## Si2GeC [No. 186]
GFN1-xTB (tight binding) results
electronic DOS in a window of about ±0.4 eV centered on the Fermi energy: 0.078 states/eV per atom
SiC–SiGe mixing energy (P63mc endmembers as reference): 272.0 meV/atom

## TaNbTiVSe8 [P-1]
PET-OMat-S (machine-learned potential) results
vt (polycrystal): 2.683 km s⁻¹
Debye temperature derived from elastic moduli: 314.5 K

## NaSbN2 [I-42d]
PBEsol results
remark: doubtful
static dielectric constant κ: 11.0

## NaInSe2 [R-3m], (11-20) surface, 4.0 Å film
PBEsol results
computed band gap: 2.26 eV

## rhombohedral MoS2, freestanding sheet, 2-layer
HSE06@PBE results
computed lowest direct bandgap: 2.219 eV

## ordered MoP0.5As1.5 [No. 8], Si_As (site 1 of 3), x_Si = 11.1%
r2SCAN results
electronic DOS in a window of about ±0.4 eV centered on the Fermi energy: 0.296 states/eV per atom

## hcp Re [No. 194], neutral H_i, periodic cell with 48 atoms
r2SCAN results
electronic DOS in a window of about ±0.4 eV centered on the Fermi energy: 0.727 states/eV per atom

## LaSO(110) surface [No. 64], 5.4 Å thick
PBE results
computed band gap: 2.05 eV
experimental value: LaSO (Cmce): optical gap 2.56 eV (the onset of absorption within the sulphur pairs, at an unstated temperature, by diffuse reflectance, on a powder)

## zinc zirconium titanium oxide Zn2ZrTiO6 [No. 12]
rigid-ion Morse (force field) results
bulk elastic modulus: 160 GPa

## B2 RbBr(110) surface, 8.6 Å thick
PBE results
computed band gap: 3.64 eV
experimental value: bulk RbBr (Fm-3m): band gap 7.5 eV (at an uncertain temperature)

## SnHf3Se2S6 [No. 12]
r²SCAN+rVV10 results
remark: doubtful: the gap is so narrow that the bands may be crossed or inverted
computed band gap: 0.03 eV

## orthorhombic PdGe(010) surface, 3.6 Å thick
SevenNet-l3i5 (machine-learned potential) results
specific surface energy: 0.57 J m-2

## magnesium gallium aluminum oxide Mg2Ga3AlO8 [No. 166]
SevenNet-l3i5+D3(BJ) (machine-learned potential) results
shear modulus (VRH average): 76.46 GPa
Hill-averaged Young's modulus: 199.9 GPa
elastic stiffness constant C11: 298.9 GPa
elastic stiffness constant C12: 125.9 GPa
elastic stiffness constant C13: 98.50 GPa
elastic stiffness constant C33: 314.6 GPa

## zinc-blende GeC
PBEsol results
shear modulus (VRH average): 151.5 GPa
Hill-averaged Young's modulus: 357.1 GPa
ΔE_mix vs. Fd-3m Ge and Fd-3m C: 364.9 meV/atom
Poisson's ratio νH in the Hill approximation: 0.178
longitudinal wave speed cL in a polycrystal: 8.094 km s⁻¹
vt (polycrystal): 5.063 km s⁻¹

## Ge3N4, (0001)-oriented film, roughly 8 Å in thickness, outermost N sites occupied by As
PBE results
valence band maximum below the vacuum level: 5.50 eV

## MoW2S4Se2, Fe_W (next to 6 S) in a sheet, x_Fe = 16.7%
r2SCAN results
E_vac − E_CBM: 4.85 eV

## GeSiS2Se2 [No. 5], neutral Ge_Si, 30 atoms per supercell, pure elements as reference
PBEsol results
remark: doubtful: it includes the strain energy of another functional's geometry
defect formation energy: 0.96 eV

## gallium aluminum indium nitride GaAlInN3 [No. 156], (11-20) surface plane, 7.6 Å thick
PBEsol results
specific surface energy: 1.97 J m-2

## gamma-Bi2Pt
PBEsol results
electronic DOS in a window of about ±0.4 eV centered on the Fermi energy: 0.420 states/eV per atom

## iridium zinc silicide Ir2ZnSi2 [No. 164], neutral V_Ir, periodic cell with 30 atoms
PBE results
mean outward relaxation of the nearest neighbours around the defect: -0.170 Å
greatest distance moved by any host atom: 0.657 Å

## Zn5HgS4Se2 [Cm]
PBE results
mh* (harmonic average over directions): 0.279 m_0
Hg3S2Se–Zn3S2Se mixing energy (Cm endmembers as reference): 4.726 meV/atom

## platinum nickel silicide PtNiSi2 [No. 26], (010) surface plane, 17.6 Å thick
PBE results
work function Φ: 4.69 eV

## HfSi5N8 [I-4], neutral Si vacancy (site 1 of 2), 28-atom cell
PBEsol results
mean outward relaxation of the nearest neighbours around the defect: -0.116 Å
greatest distance moved by any host atom: 0.875 Å

## intermetallic La3Sc [No. 194]
PET-OMat-S (machine-learned potential) results
bulk elastic modulus: 27 GPa

## In4TeSeS2 [No. 156]
PBE+D3(BJ) results
lattice parameter along the a axis: 4.031 Å
unit-cell parameter c: 16.70 Å

## lead zirconium titanium oxide Pb2ZrTiO6 [No. 99], neutral V_O (next to 1 Ti), 30 atoms per supercell, pure elements as reference
MACE-MPA-0 (machine-learned potential) results
defect formation energy: 4.62 eV

## Zr2CN [No. 123]
PBEsol results
mean atomic volume: 12.3 Å³/atom

## Pt3SSe2Te3 [No. 156], freestanding sheet, 1-layer-thick film
LDA results
remark: doubtful
work function Φ: 5.29 eV

## cubic LuH2(110) surface, 3.5 Å thick
revPBE+D3(BJ) results
work function Φ: 2.26 eV

## Li4Fe4S4TeSe3 [P3m1]
PBEsol results
electronic DOS in a window of about ±0.4 eV centered on the Fermi energy: 0.624 states/eV per atom

## SnSiO4 [Pmn21], (100) surface, 7.4 Å film
PBE results
remark: doubtful: it includes the strain energy of another functional's geometry
specific surface energy: 1.45 J m-2

## PbAlS2F [P4/mmm], O substituting for F, 25% O
PBEsol results
lattice parameter along the a axis: 4.818 Å
unit-cell parameter c: 3.690 Å
mean dopant–neighbour distance over the 2 closest atoms: 1.782 Å
ΔV/V (per-atom volumes): -0.419 %